Simulation summary

compound & symmetry & system & functional & remark & result & measured \\
\hline
Ruddlesden-Popper distrontium titanate & I4/mmm & at 8 GPa & r2SCAN & - & calculated smallest direct gap 2.656 eV & - \\
magnesium metasilicate (MgSiO3) & R32 & -1.2% uniaxial strain along [1-100] & PBE & - & mean transverse strain 0.312 % & - \\
ordered InTe0.5Se0.5 & P-6m2 & +1.5% biaxial strain in the (0001) plane & HSE06 & - & calculated band gap 0.43 eV & - \\
hexagonal gallium mononitride & - & +2% biaxial strain in the (0001) plane & GLLB-SC & - & hole mass (harmonic mean over directions) 0.418 m_e & unstrained GaN (hexagonal, P63mc): hole mass = 0.8 m_e (300 K) \\
W3Ta2CN4 & P-6m2 & - & PBEsol & - & formation energy -0.56 eV per atom & - \\
ZrWS3Se & P3m1 & - & r2SCAN+D3(BJ) & - & lattice constant a 3.392 Å; lattice constant c 12.45 Å; density 6.025 g/cm³; mean distance to the nearest neighbour 2.509 Å; shortest distance from Se to its first shell of neighbours 2.560 Å; longest distance from Se to its first shell of neighbours 2.560 Å & - \\
V-Pt-Pd compound V6PtPd & P4/mmm & +1% biaxial strain in the (001) plane & PBE & - & calculated band gap 0.00 eV & - \\
Fe-Pt-Ni-Ag compound Fe5Pt2Ni4Ag & Pmm2 & +1.5% shear strain between [010] and [001] & vdW-DF2 & - & calculated band gap 0.00 eV & - \\
ZrMg4SiO8 & C2/m & - & PBE & doubtful & hole mass (harmonic mean over directions) 3.300 m_e & - \\
cadmium metastannate (CdSnO3) & R32 & +1% biaxial strain in the (11-20) plane & PBE+D3 & - & volume 13.6 Å³ per atom & - \\
ordered In0.25Ga0.25Al0.5Sb & Pmm2 & - & HSE06@PBE & - & calculated band gap 1.08 eV & - \\
calcium mercury iodide CaHgI3 & R3c & - & r2SCAN & - & volume 40.2 Å³ per atom & - \\
ruthenium monosilicide (RuSi) & Fm-3m & at 4.5 GPa & LDA & doubtful & density of states within about 0.2 eV of the Fermi level 0.274 states/eV per atom; mean Fermi velocity 3.241 10⁵ m/s & - \\
SnGeO4 & I-4m2 & +1.2% uniaxial strain along [001] & r2SCAN & - & volume 12.1 Å³ per atom & - \\
ordered Sn0.5Si0.5O2 & I41/amd & - & PBEsol & - & density 5.459 g/cm³; mean distance to the nearest neighbour 1.712 Å; lattice constant a 6.495 Å; lattice constant c 6.080 Å; mean distance from the Sn site to its 8 nearest neighbours 2.180 Å & - \\
V2Se5 & I4/mmm & at 2 GPa & PBEsol & - & lattice constant a 6.364 Å; lattice constant c 11.07 Å; density 3.678 g/cm³; mean distance to the nearest neighbour 2.274 Å; shortest distance from Se to its first shell of neighbours 2.218 Å; longest distance from Se to its first shell of neighbours 2.316 Å & - \\
ordered In0.5Al0.5Sb & P3m1 & - & PBEsol & - & transverse speed of sound in a polycrystal 2.183 km/s; elastic Debye temperature 228.8 K & - \\
lutetium manganese antimonide LuMn2Sb2 & P-3m1 & - & PBEsol & - & formation energy -0.16 eV per atom & - \\
10H-zinc monosulfide & - & +1.2% uniaxial strain along [0001] & PBE & - & volume 20.3 Å³ per atom & unstrained ZnS (10-layer polytype, P63mc): volume = 19.76 Å³/atom (diffraction) \\
sodium molybdenum oxide NaMoO3 & R-3c & -0.5% biaxial strain in the (0001) plane & PET-OMat-S (machine-learned potential) & - & volume 11.7 Å³ per atom & - \\
hafnium niobium molybdenum carbide Hf2Nb2Mo2C5 & Cm & -0.8% biaxial strain in the (001) plane & r2SCAN & - & lattice constant a 5.498 Å; lattice constant b 9.309 Å; lattice constant c 5.556 Å; density 9.887 g/cm³; mean distance to the nearest neighbour 2.120 Å; shortest distance from Nb to its first shell of neighbours 2.099 Å & - \\
Ni2TeSe2O8 & C2/c & - & PBE+U & - & largest spin moment on one atom 1.800 μB & - \\
L12 Cu3Ag & Pm-3m & +1% biaxial strain in the (001) plane & EAM (force field) & without LO-TO splitting & highest zone-center phonon frequency 233 cm⁻¹ & - \\
calcium aluminum tantalum oxide Ca2AlTaO6 & I4/m & - & MACE-MPA-0 (machine-learned potential) & - & formation energy -3.22 eV per atom & - \\
scandium indium aluminum nitride ScInAlN3 & P3m1 & - & LDA & - & volume 10.5 Å³ per atom & - \\
SnSi3 & R3m & -1.5% uniaxial strain along [0001] & RPBE & - & calculated band gap 0.19 eV & - \\
Ti3Si3N8 & P-6 & on the lattice of Zr3Si3N8 & PBE & - & mean distance to the nearest neighbour 1.864 Å; mean distance from the Ti site to its 4 nearest neighbours 1.975 Å & - \\
YSc2N3 & Cmcm & -0.75% uniaxial strain along [010] & PET-OMat-S (machine-learned potential) & - & energy relative to the unstrained cell 0.282 meV/atom; uniaxial stress, positive in tension -0.771 GPa & - \\
manganese mercury telluride Mn2HgTe3 & I-4m2 & spins alternating (110) planes & PBE & - & largest spin moment on one atom 4.024 μB & - \\
W-Re compound WRe & Cmmm & +2% biaxial strain in the (100) plane, other dimensions held & EAM (force field) & - & energy relative to the unstrained cell 35.14 meV/atom; mean in-plane stress, positive in tension 17.01 GPa & - \\
c-boron monophosphide & - & +1.5% biaxial strain in the (001) plane & PBE & - & density 2.881 g/cm³; mean distance to the nearest neighbour 1.985 Å; shortest distance from B to its first shell of neighbours 1.985 Å; longest distance from B to its first shell of neighbours 1.985 Å; strain normal to the (001) plane -0.647 % & unstrained BP (sphalerite, F-43m): density = 2.9 g/cm³ (low-temperature form) \\
ordered Mg0.25Zn0.75O & Cm & +1.5% biaxial strain in the (001) plane & PBE & - & volume 12.5 Å³ per atom & - \\